| crystal | symmetry | case | method | remark | result | experiment |
|---|---|---|---|---|---|---|
| ReTeSe | P-1 | - | r2SCAN+rVV10 | - | magnetic moment per atom 0.0 Bohr magnetons per atom | - |
| CsSi2BO6 | I41/acd | - | hybrid DFT (HSE06) | - | calculated band gap 7.2 eV | - |
| In₂₄GeBi₂₂Te | Pmm2, #25 | - | r2SCAN+rVV10 | - | D_calc 8.63 g cm⁻³; E_compound − E_competing phases 31 meV/atom; cohesive energy Ec 2.65 eV/atom; DOS at EF 0.24 per eV per atom | - |
| Bi₇O₂₀S₃ | P1, #1 | - | DFT (r2SCAN) | - | calculated band gap 1.0 eV | - |
| Ca₂SrGeS₄ | Pm, #6 | - | DFT (r2SCAN) | - | cell volume per atom 24 A^3/atom | - |
| HgK₂O₂ | I4/mmm, #139 | - | DFT (r2SCAN) | - | D_calc 4.87 g cm⁻³; E_compound − E_competing phases -224 meV/atom; cohesive energy Ec 2.77 eV/atom | - |
| Li6Ba8Mg2NF23 | Imm2 | (011) surface | G₀W₀@r2SCAN, with the vacuum from r2SCAN | from the mean of two faces 0.5 eV apart | ionisation potential of the most stable crystal face from one-shot GW 3.82 eV; electron affinity χ at the G_0W_0 level -0.93 eV | - |
| KNaNi2Rh2AlSi3 | P4mm | - | r2SCAN+rVV10 | - | incompressibility 52 GPa | - |
| β-Mo₃Fe₂O₁₂ | - | - | r2SCAN+U | - | calculated lowest direct bandgap 2.95 eV | - |
| In₂Ni₂Sr | C2/m, #12 | - | DFT (r2SCAN) | - | cell volume per atom 21 A^3/atom | - |
| Sn₆Cu₃Ir₈Zr₇Sc₃Li₄Sb₄ | P2, #3 | - | DFT (r2SCAN) | - | E_f -0.8 eV/atom | - |
| Cs4AuI3 | P4/mmm | - | r2SCAN+rVV10 | - | E_f -1.4 eV/atom | - |
| NiTe₃ | P2/m, #10 | - | r2SCAN+rVV10 | - | E_f -0.1 eV/atom | - |
| Sc₃₅GeN₃₁ | P4mm, #99 | - | DFT (r2SCAN) | - | D_calc 4.23 g cm⁻³; E_compound − E_competing phases 45 meV/atom; cohesive energy Ec 6.39 eV/atom; DOS at EF 0.20 per eV per atom | - |
| NaLa2S3 | P-3m1 | - | DFT (r2SCAN) | - | cell volume per atom 25 A^3/atom | - |
| InTi8Sn7F48 | P4/mmm | - | DFT (r2SCAN) | - | cell volume per atom 19 A^3/atom | - |
| Sc4TiN4 | I4/m | - | DFT (r2SCAN) | - | shear modulus 124 GPa; Young modulus 301 GPa | - |
| monoclinic MnCuO₂ | - | - | r2SCAN+U | - | cell volume per atom 12 A^3/atom | volume = 11.38 Å³/atom (diffraction) |
| NiN₂O₆ | R3̄, #148 | - | r2SCAN+U+rVV10 | - | area-normalized exfoliation energy 21.8 meV/Å²; E_exf (no vdW term) 3.8 meV/Å² | - |
| Y₂CsTe₃ (011̄1) | P3̄m1, #164 | - | r2SCAN+rVV10 | - | E_surf 0.5 J/m2 | - |
| ZrSe₂ | P6₃/mmc, #194 | - | hybrid DFT (HSE06) | - | magnetic moment per atom 0.0 Bohr magnetons per atom | - |
| MoSi₂P₄ | R3m, #160 | - | DFT (r2SCAN) | - | magnetic moment per atom 0.0 Bohr magnetons per atom | - |
| TlGa₉O₁₀H₁₀F₂₀ | P1̄, #2 | gap: G0W0, wavelength: 589, thickness: 500 | r2SCAN with independent particles and G0W0's gap, at 589 nm | - | n at 589 nm (for ħω < direct Eg) 1.53; birefringence at 589 nm (if below the direct band gap) 0.043 | - |
| InMn₇Ag₇GdF₄₈ | P1, #1 | - | r2SCAN+U | - | incompressibility 31 GPa | - |
| MoLaO₄ | P2₁/c, #14 | - | r2SCAN+U | - | OH adsorption free energy -0.32 eV | - |
| AcNi2Sb2 | P4mm | - | DFT (r2SCAN) | - | cell volume per atom 23 A^3/atom | - |
| NbZrBaRbO₆ | P4₂/mmc, #131 | - | DFT (r2SCAN) | - | calculated band gap 2.8 eV | - |
| Cu₄HfSi₂ | P4₂/mnm, #136 | - | DFT (r2SCAN) | - | E_f -0.3 eV/atom | - |
| RuSrO₃ | Pnma, #62 | - | DFT-PBEsol | - | calculated band gap 0.5 eV | band gap = 0 eV (a metal, no gap) |
| V₃O₄ | Fd3̄m, #227 | - | DFT (r2SCAN) | - | calculated lowest direct bandgap 0.43 eV | - |
| CuIn2VSe4 | C2 | (20-1) surface | r2SCAN+rVV10 | - | ionisation energy 4.8 eV | - |
| BiAl₄Sb₃ | I4̄2m, #121 | - | r2SCAN+rVV10 | - | D_calc 4.75 g cm⁻³; E_compound − E_competing phases 8 meV/atom; cohesive energy Ec 3.41 eV/atom | - |